First-principles data

Compound & Space group & Case & experimental value & Functional & Remark & Result \\
\hline
metallic silver (Ag) & R$\bar{3}$m, no. 166 & (11$\bar{2}$0) facet, 7.2 Å film & bulk Ag (Fm-3m): band gap 0 eV (a metal, no gap) & r²SCAN & - & theoretical E$_g$ 0.00 eV \\
(11$\bar{2}$0)-oriented NbMoN$_2$ surface & P$\bar{6}$m2, no. 187 & 8.8 Å film & - & GGA-PBEsol & - & surface formation energy 1.95 J/m² \\
ZnO & P42/mnm & (110) surface, 13.7 Å film & ZnO (P63mc): ionisation energy 7.7 eV (hole-blocking layer, quoted as HOMO level) & r²SCAN & - & ionization potential 6.06 eV \\
InGaSe2 & P-3m1 & sheet, 1 layer & - & r²SCAN+D4 & doubtful: it includes the strain energy of another functional's geometry & E$_f$ -0.60 eV/atom \\
NiClBr & R3m, no. 160 & - & - & LDA+U & - & largest on-site spin moment 1.656 μB \\
Ag3Cr3Se2STe3 & Cm & - & - & DFT-LDA & - & mass density 6.958 g/cc; average nearest-neighbor distance 2.504 Å; cell length a 6.435 Å; b 11.13 Å; unit-cell parameter c 7.338 Å; lattice parameter β (conventional cell) 107.1 degrees \\
(110)-oriented ordered PbS$_{0.5}$Se$_{0.5}$ surface & P4/mmm, no. 123 & 9.0 Å film & - & DFT-LDA & - & ionization potential 4.59 eV \\
MoPBr & P6$_3$mc, no. 186 & 2D sheet, 2 layers & - & HSE03 & doubtful: the step to a band edge, which was taken from another method's bands, may not hold here & theoretical E$_g$ 0.00 eV \\
SnSi$_3$Ge$_2$C$_2$ & Cm, no. 8 & - & - & r²SCAN & - & average distance d$_{avg}$ from Ge to the 4 nearest atoms 2.285 Å; average distance d$_{avg}$ from C to the 4 nearest atoms 2.050 Å \\
ordered Mg$_{0.75}$Cd$_{0.25}$ & - & (111)-oriented film, about 8 Å thick, with Ag for the outermost Cd & - & PBE+D3 & - & E$_{vac}$ − E$_F$ 3.82 eV \\
CuSnO$_2$ & P4mm, no. 99 & 2D sheet, 1 layer & - & MACE-MPA-0 (machine-learned potential) & doubtful: it includes the strain energy of another functional's geometry & E$_f$ -0.96 eV/atom \\
NbWGe2Si2 & C2/m & - & - & PET-MAD-S 1.6 (machine-learned potential) & - & E$_f$ -0.21 eV/atom \\
SnGe$_3$S$_2$Se$_2$ & Pm, no. 6 & - & - & rVV10 & - & electron band mass 0.33 m_0 \\
(10$\bar{1}$0)-oriented wurtzite boron nitride surface & - & 4.4 Å film & bulk BN (hexagonal, P63/mmc): band gap 6.0 eV & GGA-PBEsol & - & theoretical E$_g$ 4.38 eV \\
ZrTiSe3Te & Pm & sheet, 3 layers & - & PBE+D3(BJ) & - & average nearest-neighbor distance 2.620 Å; distance between the outermost atomic planes 15.90 Å; mean layer spacing 6.193 Å \\
ordered InSe$_{0.75}$S$_{0.25}$ & P3m1, no. 156 & neutral selenium monovacancy (site 2 of 3), 32-atom cell, from the pure elements & - & vdW-DF-cx & doubtful: it includes the strain energy of another functional's geometry & ΔE$_f$ 2.21 eV \\
(100)-oriented ordered In$_{0.6}$Al$_{0.4}$As surface & Imm2, no. 44 & 8.4 Å film & - & PBE+D3 & - & ionization potential 5.06 eV \\
HgZnS2 & P63mc & - & - & GGA-PBEsol & - & theoretical E$_g$ 0.37 eV \\
ordered GaTe$_{0.25}$Se$_{0.25}$S$_{0.5}$ & P3m1, #156 & - & - & r²SCAN0 & - & theoretical largest spacing between adjacent energy levels near the Fermi level 2.096 eV; theoretical energy separation between the highest filled and lowest empty states 2.096 eV \\
ordered Si$_{0.125}$Ge$_{0.875}$ & P$\bar{4}$3m, no. 215 & - & - & Tersoff (force field) & - & largest normal-mode wavenumber at the simulation cell's Brillouin-zone center 411.3 1/cm; alloy formation energy referenced to the Fd$\bar{3}$m phases of germanium and silicon 3.595 meV atom⁻¹ \\
(11$\bar{2}$0)-oriented α-lithium metagallate surface & R$\bar{3}$m, no. 166 & 4.3 Å film & LiGaO2 (Pna21): optical gap 5.6 eV (at an unstated temperature, on a sample made by ion exchange) & GGA-PBEsol & - & theoretical E$_g$ 2.11 eV \\
WAl12 & Im-3 & (001) surface, 7.6 Å film & - & GGA-PBE & doubtful & electronic density of states near the Fermi level (within about 0.2 eV) 0.390 states/eV per atom \\
CuSn$_4$ & Ccce, no. 68 & - & - & PET-OMat-S (machine-learned potential) & - & bulk modulus B$_0$ 45 GPa \\
(10$\bar{1}$0)-oriented NiAs-type chromium monoantimonide surface & - & 7.0 Å film & - & GGA-PBE & - & surface formation energy 0.91 J/m² \\
CdFeCl$_4$ & C2/m, no. 12 & 2D sheet, 2 layers & - & rev-vdW-DF2 & - & energy of cleavage 0.22 J/m² \\
Ti2CN & P4/mmm & W substituting for Ti (next to 4 C and 2 N), 1 in 16 & - & GGA-PBE & - & cell length a 3.035 Å; unit-cell parameter c 4.291 Å; average nearest-neighbor distance at the 6-coordinate dopant site 2.157 Å; relative change in mean atomic volume 0.211 % \\
rutile VO2 & P42/mnm & (001) surface, 5.6 Å film & - & SevenNet-0 (machine-learned potential) & - & surface formation energy 0.97 J/m² \\
6H-CdI2 & P-3m1 & sheet, 3 layers & - & r²SCAN+rVV10 & - & ionization potential 6.58 eV \\
HgTe & P3221 & - & HgTe (F-43m): density 8.079 g/cm³ (single crystal, 290 K) & GGA-PBEsol & - & cell length a 4.512 Å; unit-cell parameter c 10.16 Å; mass density 9.124 g/cc; average nearest-neighbor distance 2.745 Å; shortest interatomic distance 2.745 Å \\
ordered Ge$_{1.5}$Si$_{1.5}$N$_4$ & R3, no. 146 & neutral nitrogen monovacancy (next to 2 Ge and 1 Si), 28-atom cell, from the pure elements & - & vdW-DF-cx & doubtful: it includes the strain energy of another functional's geometry & ΔE$_f$ 3.45 eV \\
(110)-oriented Fe$_2$PtNi surface & Pmmm, no. 47 & 6.4 Å film & - & EAM (force field) & - & surface formation energy 2.13 J/m² \\
PdRuSi & P$\bar{6}$2m, no. 189 & - & - & vdW-DF-C09 & - & magnetization M 0.03 μ_B/atom \\